First-principles data

B20 manganese silicide (P2$_{1}$3), uniaxial [001] strain of +1.5% by EV93 → net magnetization 0.5 μB per atom; vs expt.: unstrained MnSi (cubic B20, P213): saturation moment per atom = 0.2 μB (single crystal, SQUID magnetometry)
VMnCo4Ga2 (R-3m), R-3m order with 50% unlike pairs by DFT-r2SCAN → net magnetization 0.8 μB per atom
LiUO3 (R-3c) by DFT-HSE06 → net magnetization 0.2 μB per atom
monoclinic HfVSeTe$_{3}$ (Pm) by DFT-r2SCAN → net magnetization 0.2 μB per atom
tetragonal TiFe$_{2}$In (P4/mmm) by DFT (LDA) → net magnetization 0.2 μB per atom
orthorhombic MnFePt$_{2}$Ni$_{4}$ (Pmm2), +1.6% biaxial strain in (001), no Poisson relaxation by DFT-r2SCAN → net magnetization 1.3 μB per atom
hcp cobalt metal, uniaxial [1$\bar{1}$00] strain of -2.4%, laterally clamped by PBEsol+SOC → net magnetization 1.5 μB per atom; vs expt.: unstrained Co (P63/mmc): saturation moment per atom = 1.72 μB (single crystal, Magnetization curves down to 2.4 K)
Mg2ScNi9 (R-3m), -1% biaxial strain in the (0001) plane by GAM → net magnetization 0.2 μB per atom
monoclinic Mn$_{2}$MoSeTe$_{5}$ (Cm) by r²SCAN+rVV10 (remark: doubtful) → net magnetization 0.5 μB per atom
monoclinic CoAu$_{5}$ (C2/m) by DFT-PBEsol → net magnetization 0.3 μB per atom
orthorhombic Ni$_{5}$Cu$_{3}$ (Cmmm) by DFT-HSE06 (remark: doubtful: it relaxed to a cell whose proportions differ from the given one's by over 8%) → net magnetization 0.5 μB per atom
cubic RhCo$_{3}$N (Pm$\bar{3}$m) by DFT-PBEsol → net magnetization 1.1 μB per atom